First-principles data

nowackiite (Cu6Zn3As4S12), Se at the As position (SeAs), 9b site (0.16, 0.12, 1.0); r2SCAN with HSE06 band edges (remark: further charges may be stable); (0/+) CTL above the VBM 0.36 eV; (0/+) CTL below the CBM 1.27 eV; (-/0) CTL above the VBM 0.76 eV; (-/0) CTL below the CBM 0.88 eV; (3-/-) CTL above the VBM 1.34 eV; (3-/-) CTL below the CBM 0.29 eV
Ga3Al2P3S3 (space group Pmm2, #25), O at the P position (OP), 2g site at (0, 0.17, 0.24); r2SCAN with HSE06 band edges (remark: further charges may be stable); emission FWHM at 300 K for hole capture in charge state -1 0.50 eV
Ag0.5Cu0.5InSe2 (space group I-42d), random alloy; HSE06; calculated energy gap including spin-orbit interaction 0.79 eV; calculated band gap bowing parameter 0.09 eV; vs measured: Ag0.5Cu0.5InSe2 (alloy, I-42d): band gap = 1.09 eV (film, 300 K, optical transmission)
arsenopyrite FeAsS, (001) face, As termination above S, from the bulk band edges; HSE06; VBM depth below vacuum 5.53 eV
Sr3AlAs3 (space group Cmce, #64), Li at the Sr position (LiSr), 8f site at (0, 0.17, 0.15); DD-RSH-CAM (remark: further charges may be stable); (-/0) CTL above the VBM 0.34 eV; (-/0) CTL below the CBM 1.40 eV
Pb4O(BO3)(PO4) (space group P21/c), P vacancy, in the growth that favours it most; r2SCAN with HSE06 band edges; formation energy (charge +2, Fermi level at VBM) 1.90 eV; formation energy (charge 0, Fermi level at VBM) 4.42 eV; formation energy (charge -1, Fermi level at VBM) 6.00 eV; formation energy (charge -2, Fermi level at VBM) 7.96 eV; formation energy (charge -3, Fermi level at VBM) 9.79 eV; formation energy (charge -4, Fermi level at VBM) 11.42 eV
BaIn2As2 (space group P2/m, #10), (10-1) face, half a plane of Ba termination above Ba, from the bulk band edges; HSE06; electron affinity χ 1.46 eV
IrSbP (space group P21/c, #14), H interstitial (H_{i}); r2SCAN with HSE06 band edges; (-/+) CTL above the VBM 1.08 eV; (-/+) CTL below the CBM 0.38 eV
ScIn(AsO4)2 (space group I-4m2), (101) surface, ending in In over 2 O, from the bulk band edges; HSE06; electron affinity χ 3.23 eV
Y5Ir2O12 (space group C2/m, #12), (001) face, YO2 termination above 2 O, from the bulk band edges; r2SCAN; VBM depth below vacuum 4.51 eV
Cd5TeS4 (space group I-4m2, #119), Te vacancy (VTe); DD-RSH-CAM; (0/2+) CTL above the VBM 1.05 eV; (0/2+) CTL below the CBM 0.72 eV
orthorhombic HoFeO3, (121) face, O termination above 2 O, O and O, from the bulk band edges; HSE06 (remark: 4f levels left out); VBM depth below vacuum 7.23 eV
Ca9CdO10 (space group C2/m, #12), F at the O position (FO), 8j site at (0.25, 0.1, 0.25), most favorable growth conditions for the defect; r2SCAN with HSE06 band edges; defect formation energy at mid-gap 0.55 eV
BaCo2(AsO4)2 (space group R-3, #148), (01-15) face, O termination above O; r2SCAN+U; E_surf 0.68 J/m^2
4H-SiC, N–vacancy defect pair (NC–VC); r2SCAN; binding energy E_b for (N_{C}–V_{C})[3+] formed from N_{C}[+] + V_{C}[2+] (positive if bound) -0.87 eV; binding energy E_b for (N_{C}–V_{C})[2+] formed from N_{C}[+] + V_{C}[+] (positive if bound) -0.34 eV; binding energy E_b for (N_{C}–V_{C})[+] formed from N_{C}[+] + V_{C}[0] (positive if bound) 0.15 eV; binding energy E_b for (N_{C}–V_{C})[0] formed from N_{C}[+] + V_{C}[-] (positive if bound) 1.12 eV; binding energy E_b for (N_{C}–V_{C})[-] formed from N_{C}[+] + V_{C}[2-] (positive if bound) 1.75 eV
Si-I, Te–F defect pair (Te_{Si}–F_{i}); HSE06; total magnetic moment in charge state +1 0 Bohr magnetons; total magnetic moment in charge state 0 1 Bohr magnetons
CaMgGe2O6 (space group C2/c, #15), Mg vacancy (VMg); r2SCAN with HSE06 band edges (remark: further charges may be stable); PL band width W(300 K) for electron capture by the -1 state 0.70 eV
CoSF (space group P2/m, #10), (001) face, F termination above Co, from the bulk band edges; HSE06; electron affinity χ 4.72 eV
monoclinic ZrO2, Mg–Y defect pair (MgZr–YZr); r2SCAN (remark: the host may rearrange around Mg_Zr–Y_Zr(+1)); (0/+) CTL above the VBM 0.05 eV
HgZn2S3 (space group Fdd2, #43), S on the Hg site (SHg); r2SCAN with HSE06 band edges (remark: further charges may be stable); PL band width W(300 K) for electron capture by the +1 state 0.36 eV
Cu2CdGeTe2Se2 (space group C2, #5), In at the Cd position (InCd); DD-RSH-CAM; (0/+) CTL above the VBM 1.06 eV; (0/+) CTL below the CBM 0.00 eV
BaGeTeO6 (space group P-6c2), N on O's site; r2SCAN with HSE06 band edges; number of unpaired electrons (q = +1) 2; number of unpaired electrons (q = 0) 1; number of unpaired electrons (q = -1) 0.00
ScFeSi (space group Pnma, #62), (001) face, Sc termination above Si; r2SCAN; outward relaxation of surface Sc atoms relative to the slab center -0.01 Å
In7AlP8 (space group F-43m, #216), Fe at the In position (FeIn), 4a site at x = 0, y = 0, z = 0, growth conditions giving the lowest defect formation energy; r2SCAN+rVV10 with HSE06 band edges; formation energy (charge +2, Fermi level at VBM) 1.75 eV; formation energy (charge +1, Fermi level at VBM) 1.51 eV; formation energy (charge 0, Fermi level at VBM) 1.46 eV; formation energy (charge -1, Fermi level at VBM) 2.52 eV; formation energy (charge -2, Fermi level at VBM) 4.45 eV